Calculated properties

Ag$_{3}$Ru$_{4}$ [R$\bar{3}$m], biaxially strained by +2% in the (0001) plane, cell otherwise fixed / r2SCAN / avg. NN distance r$_{NN}$: 2.653 angstrom / shortest Ru–neighbor distance in the first coordination shell: 2.542 angstrom / d$_{max}$ from Ru to its first coordination shell: 2.947 angstrom
Co$_{3}$Ga$_{2}$Ge [Cmmm], in the ferromagnetic phase / BEEF-vdW / magnetization M: 0.3 Bohr magnetons per atom
Mg$_{2}$Cu$_{2}$BiSb [P$\bar{4}$m2] / r2SCAN / elastic stiffness coefficient c$_{33}$: 106.4 GPa / elastic stiffness coefficient c$_{44}$: 45.61 GPa / Hill-averaged Poisson ratio: 0.269 / longitudinal wave speed c$_{L}$ in a polycrystal: 4.185 km/s / speed of sound (shear waves, polycrystal): 2.354 km/s / Debye temperature derived from elastic moduli: 284.6 K
CClN [R3m] / HISS+SOC / calculated E$_{gap}$: 8.1 eV
Ti$_{2}$RuNi$_{2}$Pt$_{5}$ [P4/mmm] / PBEsol / volume per atom: 14 Å³ per atom
CaRu2BPb2 [P4/mmm] / r2SCAN / volume per atom: 20 Å³ per atom
Eu$_{2}$O$_{2}$S [P$\bar{3}$m1] / LDA (VWN) / magnetization M: 2.4 Bohr magnetons per atom
PtNi$_{7}$ [P$\bar{6}$m2] / EAM (force field) / B$_{0}$: 186 GPa
BaPbNCl [Pmm2] / HSE06 / calculated E$_{gap}$: 0.0 eV
B1-MoN [Fm$\bar{3}$m] / LDA / calculated E$_{gap}$: 0.0 eV; vs measured: band gap = 0 eV (B1, a metal, no gap)
Nb3Si5C8 [P3m1], +2.4% uniaxial strain along [1-100] / WC / DOS within ~0.4 eV of E$_{F}$: 0.345 states/eV per atom
Ge$_{2}$BiNbO$_{6}$ [R3], lattice parameters set to Sn$_{2}$BiNbO$_{6}$ values / B1WC / calculated lowest direct band-gap energy E$_{dir}$: 3.386 eV
Al$_{2}$SbAs [P$\bar{6}$m2] / HSE06 (remark: doubtful: it includes the strain energy of another functional's geometry) / E$_{form}$: -0.1 eV atom⁻¹
Cr$_{3}$Al [Pm$\bar{3}$n] / r2SCAN / volume per atom: 12 Å³ per atom
C$_{18}$H$_{14}$N$_{2}$S$_{4}$ [P2$_{1}$/c] / r2SCAN+D4 / volume per atom: 11 Å³ per atom; vs measured: volume = 11.28 Å³/atom (295 K, diffraction)
CoPtPb8 [C222] / PET-OMat-S (machine-learned potential) (remark: without LO-TO splitting) / highest phonon wavenumber at q = 0 (without LO–TO splitting): 138 cm^-1